hcp Zn (P63/mmc) / GGA-PBE / volume 13.9 Å³ per atom; vs measured: volume 15.21 Å³/atom (diffraction)
Sn2SeTe (#8) / GGA-PBEsol / volume 28.6 Å³ per atom
SnSiGe2 (P-4m2) / GGA-PBEsol / volume 24.6 Å³ per atom
PbSrTi2O6 (P4/mmm) / GGA-PBEsol / volume 12.0 Å³ per atom
rutile NiF2 (#136) / SevenNet-l3i5 (machine-learned potential) / volume 11.5 Å³ per atom; vs measured: volume 11.12 Å³/atom (diffraction)
Sc2YN3 (#164) / PET-OMat-S (machine-learned potential) / volume 12.6 Å³ per atom
wurtzite HgTe, (11-20) in-plane biaxial strain of -1.5% / GGA-PBEsol / volume 35.2 Å³ per atom; vs measured: unstrained HgTe (F-43m): volume 33.70 Å³/atom (diffraction)
Cd2HgS3 (#156), (0001) in-plane biaxial strain of -1% / GGA-PBEsol / volume 24.7 Å³ per atom